DFT results

According to optB88-vdW, Ag2CoSn (F-43m) has an electronic DOS in a window of about ±0.2 eV centered on the Fermi energy of 0.734 states/eV per atom, an avg. Fermi velocity vF of 4.253 10⁵ m/s, a spin polarisation near the Fermi level of -38.83 % and a maximum site-projected spin moment of 0.817 μB.
According to SCAN, Ge2SbGaTe5 (No. 156) has an electronic DOS in a window of about ±0.2 eV centered on the Fermi energy of 0.267 states/eV per atom.
According to DFT (PBEsol), CrCoAs (No. 129) (+4.5% biaxial strain in the (001) plane, other dimensions held) has an electronic DOS in a window of about ±0.2 eV centered on the Fermi energy of 1.133 states/eV per atom, a spin polarisation near the Fermi level of 55.27 % and a maximum site-projected spin moment of 2.370 μB.
According to DFT (PBE), Te (C2/m) (remark: doubtful: it relaxed to a cell whose proportions differ from the given one's by over 8%) has an electronic DOS in a window of about ±0.2 eV centered on the Fermi energy of 0.442 states/eV per atom and an avg. Fermi velocity vF of 7.055 10⁵ m/s.
At the DFT (PBE) level, Hf5CN4 (No. 139) (-4.5% uniaxial strain along [110], other dimensions held) shows an electronic DOS in a window of about ±0.2 eV centered on the Fermi energy of 0.261 states/eV per atom, an energy relative to the unstrained structure of 52.86 meV per atom and a uniaxial stress σ (positive in tension) of -34.68 GPa.
At the DFT (r2SCAN) level, CeNiSi2 (Cmcm) (-3% biaxial strain in the (001) plane) shows an electronic DOS in a window of about ±0.2 eV centered on the Fermi energy of 0.807 states/eV per atom.
At the DFT (PBEsol) level, TaSiC2 (P63mc) shows an electronic DOS in a window of about ±0.2 eV centered on the Fermi energy of 0.340 states/eV per atom.
According to DFT (LDA), Ni5Zn4Ga (P4/m) (-1.2% uniaxial strain along [001]) has an electronic DOS in a window of about ±0.2 eV centered on the Fermi energy of 0.501 states/eV per atom.
At the optB88-vdW level, ordered HfGe0.5Si0.5Te (No. 115) (remark: doubtful) shows an electronic DOS in a window of about ±0.2 eV centered on the Fermi energy of 0.093 states/eV per atom.
According to MS2, TiWCN (R3m) (at 6 GPa) has an electronic DOS in a window of about ±0.2 eV centered on the Fermi energy of 0.315 states/eV per atom and an avg. Fermi velocity vF of 6.666 10⁵ m/s.
According to rev-vdW-DF2, ordered Hf0.5Zr0.5Si0.5Ge0.5 (No. 6) has an electronic DOS in a window of about ±0.2 eV centered on the Fermi energy of 0.314 states/eV per atom.
At the RPBE level, TaNb2N3 (No. 139) shows an electronic DOS in a window of about ±0.2 eV centered on the Fermi energy of 0.446 states/eV per atom.
According to PW91, rhombohedral bismuth (No. 166) (-3% uniaxial strain along [1-100]) (remark: doubtful) has an electronic DOS in a window of about ±0.2 eV centered on the Fermi energy of 0.101 states/eV per atom.
According to DFT (r2SCAN), FePt2Ni (Pmmm) has an electronic DOS in a window of about ±0.2 eV centered on the Fermi energy of 0.827 states/eV per atom, an avg. Fermi velocity vF of 3.544 10⁵ m/s, a spin polarisation near the Fermi level of -63.15 % and a maximum site-projected spin moment of 3.449 μB.
At the r2SCAN+rVV10 level, HfWS5 (I4mm) shows an electronic DOS in a window of about ±0.2 eV centered on the Fermi energy of 0.461 states/eV per atom.
At the DFT (r2SCAN) level, Sc2VN3 (P-3m1) shows an electronic DOS in a window of about ±0.2 eV centered on the Fermi energy of 0.259 states/eV per atom.
At the DFT (PBEsol) level, tungsten phosphide (No. 109) shows an electronic DOS in a window of about ±0.2 eV centered on the Fermi energy of 0.531 states/eV per atom, an avg. Fermi velocity vF of 4.764 10⁵ m/s, a VRH shear modulus G of 123.4 GPa, a modulus of elasticity (Hill average) of 319.9 GPa, a C11 of 430.1 GPa and a C12 of 206.0 GPa.
At the PBE+D3 level, HgInSSe (No. 187) shows an electronic DOS in a window of about ±0.2 eV centered on the Fermi energy of 0.266 states/eV per atom and an avg. Fermi velocity vF of 7.542 10⁵ m/s.
According to DFT (PBEsol), Hg2PH (No. 160) (on the lattice of Hg2PF) has an electronic DOS in a window of about ±0.2 eV centered on the Fermi energy of 0.369 states/eV per atom and an avg. Fermi velocity vF of 4.673 10⁵ m/s.
At the LAK level, Si2CGe (No. 156) (-3.6% uniaxial strain along [0001], other dimensions held) shows an electronic DOS in a window of about ±0.2 eV centered on the Fermi energy of 0.111 states/eV per atom, an energy relative to the unstrained structure of 22.19 meV per atom and a uniaxial stress σ (positive in tension) of -12.94 GPa.
According to optB88-vdW, Ta2Nb2CN3 (I4/mmm) has an electronic DOS in a window of about ±0.2 eV centered on the Fermi energy of 0.466 states/eV per atom.
According to DFT (LDA), LaPd2Ge2 (No. 139) (-1.5% uniaxial strain along [001]) has an electronic DOS in a window of about ±0.2 eV centered on the Fermi energy of 0.549 states/eV per atom.
According to DFT (PBEsol), RhCuAl2 (No. 123) (+1% biaxial strain in the (001) plane) has an electronic DOS in a window of about ±0.2 eV centered on the Fermi energy of 0.320 states/eV per atom, an avg. Fermi velocity vF of 6.687 10⁵ m/s, an energy relative to the unstrained structure of 1.382 meV per atom and an avg. in-plane stress (+ = tension) of 1.733 GPa.
According to WC, TiMo (No. 166) has an electronic DOS in a window of about ±0.2 eV centered on the Fermi energy of 1.237 states/eV per atom.
According to r2SCAN+D3(BJ), Cu6AlPb (Pmm2) has an electronic DOS in a window of about ±0.2 eV centered on the Fermi energy of 0.285 states/eV per atom.
At the DFT (PBE) level, Ru2Si (No. 194) shows an electronic DOS in a window of about ±0.2 eV centered on the Fermi energy of 1.287 states/eV per atom.
At the revPBE level, hexagonal close-packed lithium shows an electronic DOS in a window of about ±0.2 eV centered on the Fermi energy of 0.489 states/eV per atom and an avg. Fermi velocity vF of 7.980 10⁵ m/s.
At the PBE+SOC level, Ir2Pd (No. 139) shows an electronic DOS in a window of about ±0.2 eV centered on the Fermi energy of 1.220 states/eV per atom and an avg. Fermi velocity vF of 3.833 10⁵ m/s.
According to PBEsol+D3(BJ), Ca2SnPI3 (P4/mmm) (remark: doubtful: the k-mesh, or the interpolation on it, may be too coarse) has an electronic DOS in a window of about ±0.2 eV centered on the Fermi energy of 0.061 states/eV per atom.
According to rSCAN, ZrZn2Al (No. 123) (on the lattice of ZrZn2Ga) has an electronic DOS in a window of about ±0.2 eV centered on the Fermi energy of 0.293 states/eV per atom and an avg. Fermi velocity vF of 6.645 10⁵ m/s.
According to DFT (r2SCAN), Co (Im-3m) has an electronic DOS in a window of about ±0.2 eV centered on the Fermi energy of 0.947 states/eV per atom, an avg. Fermi velocity vF of 4.885 10⁵ m/s, a spin polarisation near the Fermi level of -72.87 % and a maximum site-projected spin moment of 1.968 μB. When Co (Im-3m) is measured, the ordered moment is 1.7 μB (film, for Co).
According to DFT (PBEsol), Sr2CoMoO6 (No. 225) (at 2 GPa) (remark: doubtful) has an electronic DOS in a window of about ±0.2 eV centered on the Fermi energy of 0.386 states/eV per atom, a spin polarisation near the Fermi level of -90.26 % and a maximum site-projected spin moment of 2.570 μB.